Calculated properties

formula	space group	system	method	remark	result	experiment
2H-TaLiS2	-	-	r2SCANh	-	formation enthalpy -1.49 eV atom⁻¹	-
trigonal AlOs3V2	P-3m1	-	r²SCAN	the magnetic order is undecided	site magnetic moment (max.) 0.20 μ_B; magnetisation μ0M 0.05 T; Fermi-level spin polarization magnitude 40 %; energy gain of the FM state over the most stable alternative spin configuration 1 meV per magnetic atom	-
monoclinic BiCaO3	P21/c	(11-2) facet	r2SCAN+rVV10	-	surface energy γ 1.00 J/m²	-
orthorhombic UPbO4	Pbcm	-	r2SCAN+rVV10	-	density 9.36 g/cm^3; energy relative to competing phases -62 meV per atom; crystal binding energy relative to isolated atoms 6.11 eV atom⁻¹	-
hexagonal CuLa3GeSe7	P63	-	HSEsol	-	formation enthalpy -1.64 eV atom⁻¹	-
monoclinic VBi7Sb24S48	Cm	-	HSE06	-	calculated band-gap energy 1.42 eV	-
MnAu12Zn3	P-6m2	-	r²SCAN	-	bulk modulus K 145 GPa	-
Hf3ZrN	Cm	(110) surface	r2SCAN+rVV10	-	surface energy γ 2.39 J/m²	-
cubic AlW3	Pm-3n	(321) facet	r²SCAN	-	surface energy γ 3.33 J/m²	-
Ag2CdGeS4	Pna21	-	HSE06	-	calculated smallest valence-to-conduction band separation at the same k-point 2.01 eV; calculated band gap including spin-orbit coupling 1.99 eV	band gap = 2.32 eV (UV/vis/NIR diffuse reflectance)
cubic Pb3GeSe4	Pm-3m	-	r2SCAN+rVV10	-	bulk modulus K 56 GPa	-
AuCdSb	F-43m	(100) surface	r²SCAN	-	surface energy γ 0.47 J/m²	-
orthorhombic V2Bi24O41	P222	tin at the bismuth position (Sn_Bi)	the study of a defect (r2SCAN, against HSE06's band edges)	-	formation energy of the defect with the Fermi level at mid-gap, under growth conditions that favour it 0.21 eV	-
greenockite (CdS)	-	-	r²SCAN	-	net magnetization 0.00 μ_B/atom	-
HfPt12Pb3	P4/mmm	-	r²SCAN	-	formation enthalpy -0.39 eV atom⁻¹	-
rhombohedral Sr6BiFeB6O18	R-3	-	r²SCAN	-	shear modulus of elasticity 44 GPa; Young's modulus (Y) 113 GPa	-
orthorhombic Cu2SiTeS2	Cmc21	-	derived from HSE06, and from the study of doping limits (r2SCAN, against HSE06's band edges)	-	energy span from the hole-doping limit to the electron-doping limit 1.54 eV	-
orthorhombic Ni5LaAs3	Cmcm	-	r²SCAN	-	net magnetization 0.00 μ_B/atom	-
rhombohedral BaAl2O7B2	R32	neutral oxygen monovacancy (V_O), O-rich conditions	r²SCAN	-	defect formation enthalpy ΔHf 5.86 eV	-
monoclinic Rb3GeSe3	C2/c	(111) facet	r2SCAN+rVV10	-	surface energy γ 0.38 J/m²	-
trigonal ZnGeTeO6	P312	-	r²SCAN	-	formation enthalpy -1.43 eV atom⁻¹	-
cubic Ga16Rh7Ti6	Fm-3m	-	r²SCAN	-	net magnetization 0.00 μ_B/atom	-
trigonal Ga18Ca18TeSe17S27	P3m1	-	vdW-DF-cx	-	volume per atom 24.1 Å^3/atom	-
rhombohedral MgCs4Br6	R-3c	-	r²SCAN	-	ion-clamped dielectric constant (r²SCAN) 2.74	-
hexagonal Ru3Mo	P-6m2	-	revTPSS	-	density 11.94 g/cm^3; DOS at the Fermi level 0.99 per eV per atom	-
CrNb3S6	P6322	-	r²SCAN	-	bulk modulus K 90 GPa	-
hexagonal AlZr4N2	P63/mmc	-	r²SCAN	the magnetic order is undecided	site magnetic moment (max.) 0.07 μ_B; magnetisation μ0M 0.06 T; Fermi-level spin polarization magnitude 29 %	-
orthorhombic ThCu4Ba2O8	Cmmm	-	r²SCAN	-	elongation of the Wulff polyhedron 1.06; flatness of the crystal's equilibrium form 1.36; surface area fraction of the dominant form on the equilibrium crystal shape 34 %; average surface energy of the equilibrium crystal shape 0.814 J/m²; 5 nm particle formation energy -1.920 eV atom⁻¹; sphericity of the Wulff shape 0.91	-
hexagonal Ni2MgSb	P63/mmc	(10-11) facet, non-spin-polarized	r²SCAN	-	surface energy γ 1.32 J/m²	-
rhombohedral WMnMg2O6	R3	-	PBE0	-	volume per atom 10.9 Å^3/atom	-
tetragonal ZnBa2F6	I4/mmm	-	HSE06	-	volume per atom 15.4 Å^3/atom	-
tetragonal Zr3Ge	P42/n	-	r²SCAN	-	shear modulus of elasticity 57 GPa; Young's modulus (Y) 147 GPa	-